DFT results

Formula & Space group & System & Functional & Remark & Result & experiment \\
\hline
(11-20) LiNbO3-type LiUO3 surface & - & film thickness 8.1 Å & r²SCAN & doubtful: it includes the strain energy of another functional's geometry & surface energy 1.13 J/m2 & - \\
ordered InP0.75As0.25 & #156 & - & r2SCAN+D3(BJ)-ATM & - & hole mass (harmonic mean over directions) 0.170 m_e & - \\
RbNa2Au3BiSb & #160 & - & HSE06 & - & formation energy -0.42 eV/atom & - \\
Hf2ZrTi3N6 & Cm & - & optPBE-vdW & - & density of states within about 0.4 eV of the Fermi level 0.388 states/eV per atom & - \\
(010) NiAgSe3 surface & #12 & film thickness 11.6 Å & PBEsol & - & surface energy 0.85 J/m2 & - \\
(10-10) BaPdAg2In4 surface & #166 & film thickness 6.7 Å & r²SCAN & - & work function 3.70 eV & - \\
MnNiSe2O8 & #164 & neutral Va_Se center, pure-element reservoirs, 36-atom supercell & SCAN+rVV10 & not the ground state; doubtful: it includes the strain energy of another functional's geometry & formation energy 7.57 eV & - \\
ordered Sc0.625In0.375N & #47 & neutral Va_In center (site 3 of 3), pure-element reservoirs, 32-atom supercell & r²SCAN & - & formation energy 4.95 eV & - \\
ordered V3W0.5Mo0.5 & #38 & Fe_Mo center, 1/4 substitution & HSE06 & - & substitution energy 0.98 eV & - \\
(100) HfTiBi surface & #62 & film thickness 10.9 Å & HSE06 & - & calculated band gap 0.00 eV & - \\
Rh3Pt5 & #139 & Zn_Pt center (next to 6 Pt and 6 Rh), 1/20 substitution & r²SCAN & - & lattice constant a 5.498 Å; lattice constant c 7.747 Å; mean distance from the doped site to its 12 nearest neighbours 2.716 Å; change in volume per atom -0.424 % & - \\
HfTaS2Se2 & C2/m & sheet, 4 layers & r2SCAN+D3(BJ) & - & cleavage energy 0.45 J/m2 & - \\
Pb4SnSe4Te & #8 & neutral Sn_i center, 30 atoms/cell & r²SCAN & - & largest shift of a host atom 1.060 Å & - \\
InGa5P5As & #8 & neutral P_Ga center (site 2 of 5), 36 atoms/cell & PBEsol & - & calculated gap between filled and empty levels 0.000 eV & - \\
TiSn3S7Se & #160 & neutral Va_S center (site 2 of 3), pure-element reservoirs, 24-atom supercell & HSE06 & doubtful: it includes the strain energy of another functional's geometry & formation energy 1.16 eV & - \\
CoPtCu2 & #119 & - & r²SCAN & doubtful: the run may have ended in a false, metastable or unconverged electronic or spin state & density of states within about 0.2 eV of the Fermi level 1.050 states/eV per atom; mean Fermi velocity 2.583 10⁵ m/s; spin polarisation near the Fermi level -75.64 %; largest spin moment on one atom 2.108 μB & - \\
ZrTa2C3 & #139 & neutral Va_C center (next to 2 Ta and 4 Zr), pure-element reservoirs, 30-atom supercell & SevenNet-l3i5 (machine-learned potential) & - & formation energy 0.78 eV & - \\
CsLiCdTe2 & #119 & Rb_Cs center, 1/9 substitution & DD-r2SCANH & - & calculated widest gap near the Fermi level 3.042 eV; calculated gap between filled and empty levels 3.042 eV & - \\
La2PdZn & #11 & - & PBEsol & - & lowest optical phonon at the zone centre (negative if imaginary) 41.45 cm⁻¹ & - \\
ordered Zr0.5Hf0.5S1.5Te0.25Se0.25 & #8 & - & r2SCAN+D3(BJ) & - & density 5.385 g/cm³; mean distance to the nearest neighbour 2.576 Å; lattice constant a 25.29 Å; lattice constant b 3.693 Å; lattice constant c 6.402 Å; β of the conventional cell 104.6 ° & - \\
CoNiZnGe & F-43m & (110) surface, 6.0 Å film & MACE-MPA-0 (machine-learned potential) & - & surface energy 1.07 J/m2 & - \\
Cs5AuAs2 & R-3m & (11-20) surface, 15.3 Å film & HSE12 & - & calculated band gap 0.66 eV & - \\
Fe3Ge & Pm-3m & - & LAK & - & density of states within about 0.4 eV of the Fermi level 0.404 states/eV per atom; spin polarisation near the Fermi level -13.47 %; largest spin moment on one atom 2.803 μB & ordered moment = 2.2 μB (for Fe, magnetization and Mossbauer spectroscopy) \\
ZrTiAg & #129 & - & PBEsol & - & volume 18.5 Å³/atom & - \\